First-principles data

monoclinic Mo2 S6 W1 (space group Cm, monoclinic), two-dimensional (2D) nanosheet, 1 layer; HSE06@PBE; ionization potential 6.0 eV
BAs (space group P3m1), sheet, 3 layers; HSE06@PBE; ionization potential 5.2 eV
In3As2Sb (space group I-4m2), (100) surface, 8.8 Å film; DFT (LDA); ionization potential 4.8 eV
orthorhombic ordered Cd0.5Zn0.5O (space group Pmn21, orthorhombic), (100) slab, 10.2 Å film; PBEsol+D3(BJ); ionization potential 5.6 eV
monoclinic Mo1 S4 Se2 W2 (space group Cm, monoclinic), two-dimensional (2D) nanosheet, 2 layers; rVV10 (remark: doubtful); ionization potential 5.7 eV
fergusonite yttrium orthoniobate (space group C2/c, monoclinic), (110) slab, 4.8 Å film; DFT-PBE; ionization potential 6.2 eV
orthorhombic ordered AlP0.2As0.8 (space group Imm2, orthorhombic), (100) slab, 4.0 Å film; HSE06+D3(BJ); ionization potential 6.2 eV
CsO (space group Immm), (010) surface, 12.7 Å film; DFT-r2SCAN; ionization potential 2.4 eV
tetragonal ordered Ba0.5Sr0.5O (space group P4/mmm, tetragonal), (110) slab, 5.4 Å film; PBE+rVV10L; ionization potential 2.9 eV
wurtzite CdS (space group P63mc), (10-10) surface, 14.6 Å film; DFT-PBE; ionization potential 5.9 eV [measured: CdS (P63mc): ionisation energy 7.21 eV]
zinc-blende ZnS, (110) slab, 9.5 Å film; DFT-r2SCAN; ionization potential 6.3 eV [measured: ionisation energy 7.5 eV ((110) face, photoemission)]
tetragonal HfS2 (hafnium(IV) sulfide) (space group I-42d, tetragonal), (110) slab, 5.8 Å film; DFT-PBEsol (remark: doubtful: the cells may differ in a second way, such as a distortion that only some of them made, so their differences needn't come from the stated change); ionization potential 6.6 eV